First-principles data

r²SCAN gives orthorhombic Hf12Ti35Re in No. 38 a magnetic moment per atom of 0.00 μB per atom.
r²SCAN predicts that CuAl2PN4 in I-42m has a magnetic moment per atom of 0.00 μB per atom.
HSE06 predicts that monoclinic MgZnAl2GeTe3 in No. 7 has a formation energy per atom of -0.48 eV/atom.
r²SCAN gives monoclinic Tc3Ge in No. 12 a formation energy per atom of -0.09 eV/atom.
r²SCAN predicts that L12 VPt3 (spin-restricted) has a mean atomic volume of 14.7 Å^3/atom. Experimentally, VPt3 (Pm-3m) has a volume of 14.59 Å³/atom (diffraction).
HSE06 predicts that tetragonal CuMg15Ni16O32 in No. 139 (remark: the magnetic order is undecided) has a largest local moment of 1.67 μ_B, a magnetisation μ0M of 0.02 T and an energy advantage of parallel spin alignment over the best alternative arrangement of -116 meV per magnetic atom.
HSE06 predicts that Er2S3 in Pnma (remark: 4f levels left out) has a calculated VBM–CBM gap of 1.38 eV. Measurements on Er2S3 (monoclinic, P21/m) find a band gap of 2.58 eV (single crystal).
r²SCAN gives ScZr2SnN2 in P63/mmc a magnetic moment per atom of 0.00 μB per atom.
HSE06 predicts that benitoite-type TlGe3TaO9 has a calculated VBM–CBM gap of 5.34 eV.
r²SCAN+rVV10 predicts that tetragonal thorium oxytelluride in No. 129 has a bulk modulus B of 86 GPa.
HSE06+D3 predicts that orthorhombic Zn2SiS4 in No. 62 has a magnetic moment per atom of 0.00 μB per atom.
HSE06 predicts that InMo(PO4)3 in R-3 has a calculated VBM–CBM gap of 3.01 eV.
HSE06 predicts that orthorhombic stannous sulfate in No. 62 has a calculated minimum direct band gap of 5.42 eV.
r²SCAN predicts that orthorhombic MgV10Cu7 in No. 38 has a formation energy per atom of 0.01 eV/atom.
r²SCAN predicts that cubic ZrMnNi4 in No. 216 has a largest local moment of 3.98 μ_B, a magnetisation μ0M of 0.78 T, a modulus of the electron spin polarization P(EF) of 44 % and an energy advantage of parallel spin alignment over the best alternative arrangement of 80 meV per magnetic atom.
r²SCAN predicts that orthorhombic Mo3Au2Si6 in No. 71 has a density of 8.74 g/cm^3, an energy of cohesion of 4.96 eV/atom and a Fermi-level density of states of 0.212 per eV per atom.
r²SCAN predicts that hexagonal In2W6N9 in No. 189 has a density of 10.20 g/cm^3, an energy of cohesion of 6.01 eV/atom and a Fermi-level density of states of 0.116 per eV per atom.
r²SCAN+rVV10 predicts that the (130) surface of KLu2CuSe4 in Cmcm has a surface formation energy of 0.59 J/m2.
derived from HSE06, and from the study of doping limits (r²SCAN, against HSE06's band edges) gives monoclinic MgZn3O4 in No. 8 a width of the Fermi-level window between the doping limits of 4.35 eV.
r²SCAN predicts that trigonal Zr11C10O2 in No. 164 has a calculated VBM–CBM gap of 0.00 eV.
r²SCAN gives Co2NiGe3 in Cmmm a bulk modulus B of 171 GPa.
r²SCAN gives tetragonal Tm2InSi2 in No. 127 a bulk modulus B of 85 GPa.
r²SCAN gives orthorhombic Zr2Ti19Al39 in No. 25 a shear modulus μ of 88 GPa and a tensile modulus of 210 GPa.
RPBE gives a (001)-oriented surface of orthorhombic Sr2Hg5In in No. 59 (remark: relaxed again to a volume 11% larger than its try's) a DFT (RPBE) adsorption energy for O* of -0.24 eV, a CO adsorption energy (RPBE) of -0.29 eV and an energy of adsorption of O minus that of CO using the Hammer–Hansen–Nørskov revised PBE (RPBE) functional of 0.05 eV.
HSE06 gives CsRbMo3Tc3Sb3Se3 in P21/m a calculated VBM–CBM gap of 0.63 eV.
r²SCAN predicts that hexagonal W4Ga2C3 in No. 187 has a mean atomic volume of 12.4 Å^3/atom.
HSE06 predicts that orthorhombic ZrGe7O16 in No. 71 has a density of 6.08 g/cm^3 and an E_hull (compound itself excluded from the hull) of 62 meV atom⁻¹.
r²SCAN gives a (112)-oriented surface of tetragonal Ti3VReCoO in No. 109 a surface formation energy of 2.75 J/m2.
HSE06 gives PbIn15O24 in P1 (no spin) a calculated VBM–CBM gap of 1.13 eV.
r²SCAN predicts that Ta4Nb3C6 in R3 has a mean atomic volume of 12.0 Å^3/atom.
r²SCAN predicts that a (21-31)-oriented surface of rhombohedral La6WO12 in No. 148 has a surface formation energy of 0.71 J/m2.
HSE06 predicts that hexagonal GdLu2H3O3 in No. 174 has a calculated minimum direct band gap of 4.62 eV, a calculated band-gap energy (incl. SOC) of 4.55 eV, a density of 10.04 g/cm^3 and an E_hull (compound itself excluded from the hull) of 16 meV atom⁻¹.